Computed values

Q: What does r2SCAN0 give for EuIn2As2 (space group P63/mmc)?
A: The calculated E_g (direct) is 0.94 eV.
Experiment gives EuIn2As2 (P63/mmc) a band gap of 0.1 eV (doped, infrared interband onset).

Task: estimate the G0W0@r2SCAN, plus r2SCAN's shift by spin-orbit coupling result for RbBiGeS₄ (space group No. 14) (on the r2SCAN+rVV10 structure).
Answer: calculated E_g (direct) 2.70 eV

Task: estimate the B3LYP result for Hg₃AsS₄Br (space group No. 186) (remark: it relaxed far from the starting structure).
Answer: calculated E_g (direct) 2.83 eV

Q: What does hybrid DFT (HSE06) give for chalcopyrite ZnSnP2 (space group I-42d)?
A: The calculated E_g (direct) is 1.69 eV.
In experiments on ZnSnP2 (I-42d), the band gap is 1.45 eV (chalcopyrite).